When PtSnTe3S (P3m1) is calculated with HSE06+D3(BJ), the electronic DOS in a window of about ±0.2 eV centered on the Fermi energy is 0.376 states/eV per atom.

When LiAlO2 (I-42d) is calculated with LDA (remark: without LO-TO splitting), the highest phonon wavenumber at q = 0 (without LO–TO splitting) is 776 1/cm.

We ran r2SCAN+SOC on MoAgZn2 (P4/mmm) and found that its E_form is 0.04 eV/atom.

We ran r2SCANh+SOC on Na2SiGeH6 (Pm) and found that its calculated E_g^dir is 3.309 eV.

When Li3SbS3Te (R3m) is calculated with LDA (remark: doubtful), the direction-averaged hole mass m_h (harmonic mean) is 1.110 m_e.

When Cd3Hg2SeTe4 (R3m) is calculated with PET-OMat-S (machine-learned potential), the second-order elastic constant C44 is 12.40 GPa, the Poisson's ratio (Voigt–Reuss–Hill average) is 0.319, the v_L (polycrystal) is 2.923 km/s, the transverse sound velocity v_t of the polycrystalline aggregate is 1.506 km/s and the θ_D from elastic constants is 153.1 K.

We ran BLYP on TiNb2Si2 (P4/mbm) and found that its E_form is -0.55 eV/atom.

When GeSi5N8 (F-43m) (-0.8% uniaxial strain along [111]) is calculated with PBEsol+D3, the calculated E_g^dir is 3.320 eV.

When Ti2PtPdGa2 (P-6m2) (at 16 GPa) is calculated with HSE06, the calculated band gap is 0.00 eV.

When WNbS2Se2 (P-6m2) is calculated with HSE06+D3(BJ), the cell volume per atom is 18.5 Å³ per atom.

We ran r²SCAN on Al2In2N2PAs (Pmm2) (+2% biaxial strain in the (100) plane, other dimensions held) and found that its lowest optical phonon frequency at Γ (imaginary shown as negative) is 83.59 1/cm.

We ran r²SCAN on Ti2WB2 (P4/mbm) and found that its calculated band gap is 0.00 eV.

We ran r2SCAN+rVV10 on GeO (germanium monoxide) (P4/nmm) and found that its cell volume per atom is 13.6 Å³ per atom.

In experiments on unstrained HfO2 (P21/c), the highest zone-centre phonon is 773 cm⁻¹ (Raman scattering). We ran HSE06 on HfO2 (P42/nmc) (+5.4% shear strain between [001] and [110]) (remark: without LO-TO splitting) and found that its highest phonon wavenumber at q = 0 (without LO–TO splitting) is 680 1/cm.

We ran WC on Ru2Cu (I4/mmm) and found that its electronic DOS in a window of about ±0.2 eV centered on the Fermi energy is 0.738 states/eV per atom and its mean Fermi velocity ⟨v_F⟩ is 5.039 10⁵ m/s.

We ran r²SCAN on Ti4W3Al (Pmmm) and found that its total EPC strength λ is 0.909 and its electron mean free path at 300 K is 2.528 nm.

When Li2Mg2SbAs (P4mm) is calculated with PBEsol, the direction-averaged hole mass m_h (harmonic mean) is 0.372 m_e.

When TaNb2C3 (P-6m2) is calculated with SevenNet-l3i5 (machine-learned potential), the bulk modulus is 298 GPa.

We ran LDA on Ga2AlAs2Sb5 (R3m) and found that its electronic DOS in a window of about ±0.2 eV centered on the Fermi energy is 0.150 states/eV per atom.

When Pd5In (P-62m) (on the lattice of Ag5In) is calculated with PBEsol, the ρ(300 K) is 18.9 μΩ·cm.

In experiments on unstrained C (diamond, Fd-3m), the smallest direct gap is 7.12 eV (natural diamond, onset of direct absorption, optical absorption). When C (Fd-3m) (+2.4% biaxial strain in the (110) plane) is calculated with MS0, the calculated E_g^dir is 6.187 eV.

We ran PBEsol on Sr2TiNbO6 (I4/m) (+2% uniaxial strain along [110]) and found that its cell volume per atom is 12.5 Å³ per atom.

When ordered Hf0.5Ti0.5N (Pmma) is calculated with PET-OMAD-S (machine-learned potential), the bulk modulus is 250 GPa.

We ran r²SCAN on AgCuZn2 (Pmm2) and found that its electronic DOS in a window of about ±0.2 eV centered on the Fermi energy is 0.246 states/eV per atom, its mean Fermi velocity ⟨v_F⟩ is 12.37 10⁵ m/s, its isotropically averaged Drude plasma energy is 9.157 eV and its mean ρ_0 × λ over crystal directions is 8.030 10⁻¹⁶ Ω m².

When TiIrRhIn (I-4m2) is calculated with HSE06, the bulk modulus is 219 GPa.

We ran r²SCAN on HgInSbSe (R3m) and found that its calculated band gap is 0.00 eV.

When CsAuHgTe2 (Cmme) is calculated with mTASK, the conduction-band effective mass is 0.56 m_e.

We ran BEEF-vdW on HfAu4 (I4/m) (remark: without LO-TO splitting) and found that its highest phonon wavenumber at q = 0 (without LO–TO splitting) is 130 1/cm.

We ran PBEsol on RuSbAs (P2_1/c) and found that its θ_D from elastic constants is 275.7 K.

We ran GW (G₀W₀@PBEsol) on SnGeTiO6 (P312) and found that its calculated band gap is 4.08 eV.

When YAgS2 (C2/m) is calculated with LDA, the E_form is -1.48 eV/atom.

We ran HSE06 on Mn3CdN (Pm-3m) (remark: not the ground state) and found that its E_form is -0.16 eV/atom.